DFT results

Al₂PAs (Pm) | GFN1-xTB (tight binding) | bulk modulus B 69 GPa
Hf₄TiCN₄ (R3m), biaxial ε_∥ = -4.5%, (0001) plane | PBE | computed band gap 0.00 eV
CuAl (P6̄m2), -2.25% [0001] uniaxial strain, lateral dimensions fixed | PBE | mean nearest-neighbour distance 2.561 Å | minimum first-shell distance around Al 2.561 Å | distance from aluminum to the furthest atom in its first coordination sphere 2.795 Å
SnGa₂O₄ (Ama2) | PBE0@PBE | computed band gap 4.79 eV
ZrS2 (P-3m1), on the lattice of TiS2 | r2SCAN+rVV10 | softest optical mode frequency at q = 0 (negative if unstable) 164.6 cm⁻¹
hafnia (P4₂/nmc), biaxial ε_∥ = -3.6%, (100) plane | PBEsol (remark: doubtful) | softest optical mode frequency at q = 0 (negative if unstable) 67.22 cm⁻¹
SrCaHfNbO6 (F-43m) | PBEsol | DOS within ~0.2 eV of E_F 0.212 states/eV per atom
hexagonal diamond tin (P6₃/mmc) | PBE | softest optical mode frequency at q = 0 (negative if unstable) 29.84 cm⁻¹
CaZnCl₄, sheet | PBE | valence band maximum below the vacuum level 7.94 eV
Au₂PbP₂ (Cmcm) | PBE | ΔE_f -0.17 eV per atom
GeBi2Sb2S7 (P3m1) | PBEsol | computed E_g^dir 0.451 eV
CaMg₂As₂ (P3̄m1) | PET-OMat-S (machine-learned potential) | V/N 23.8 Å3/atom; vs expt.: volume 23.26 Å³/atom (diffraction)
SrAg₄SnO₄ (C2) | PBE | mass per unit volume 6.373 g/cm^3 | mean nearest-neighbour distance 2.138 Å | lattice constant a 8.873 Å | lattice parameter b 8.878 Å | c 6.292 Å | angle between the a and c axes of the conventional cell 132.5 °
TiCd (P4/nmm), cell parameters taken from TiAg | PBE | DOS within ~0.2 eV of E_F 0.797 states/eV per atom
Sr₃NbRu₂O₉ (Cmmm), biaxial ε_∥ = -1%, (001) plane | revPBE | magnetic moment per atom 0.20 μ_B/atom
Ti₃Hf₂C₂N₃ (Cm), biaxial ε_∥ = -3%, (010) plane | PBE | DOS within ~0.2 eV of E_F 0.302 states/eV per atom
YSc₄InN₆ (C2/m) | LAK | m_h* (harmonic average over directions) 0.507 m_e
InScMn2O6 (P-3m1), -2.4% biaxial strain in the (0001) plane | PBEsol | magnetic moment per atom 0.72 μ_B/atom
Ta₂MoCd (Fm3̄m) | PET-OMat-S (machine-learned potential) | ΔE_f 0.30 eV per atom
WReS2Se2 (P-6m2) | LDA (VWN) | DOS within ~0.2 eV of E_F 0.427 states/eV per atom
SrMg₂Sb₂ (P3̄m1) | PBE | computed band gap 0.98 eV
BaCu3O4 (Cmmm), +3% biaxial strain in the (001) plane | PBEsol+SOC | computed band gap 0.00 eV
MnFePtCo (Pmmm), biaxial ε_∥ = +0.5%, (100) plane | PBEsol | distance from manganese to the furthest atom in its first coordination sphere 2.599 Å
CoIrCl₆, sheet, ε_biax = +1.5% in plane | TPSS | valence band maximum below the vacuum level 6.49 eV
WAl (Imma) | r²SCAN | DOS within ~0.2 eV of E_F 0.530 states/eV per atom
NbMoRu₆ (P4/mmm), biaxial ε_∥ = +1%, (001) plane | PBE | DOS within ~0.2 eV of E_F 1.090 states/eV per atom | ΔE vs. the undeformed cell 3.396 meV/atom | ⟨σ_∥⟩ (tension positive) 3.858 GPa
In2GaAlN4 (Cm) | r²SCAN | mean distance d_avg of the 4 nearest atoms from the N site 2.047 Å
MnFe₄Co₃ (Cmm2) | MEAM (force field) | V/N 11.5 Å3/atom
LiHTaNbO₆ (R3) | SevenNet-0 (machine-learned potential) | V/N 10.0 Å3/atom
WMoN (R3m) | LDA | DOS within ~0.2 eV of E_F 0.535 states/eV per atom | mean Fermi speed 4.165 10⁵ m/s
molybdenum ditelluride, sheet | MS2 | valence band maximum below the vacuum level 5.01 eV
PdAu (R3̄m) | r²SCAN | mean Fermi speed 5.479 10⁵ m/s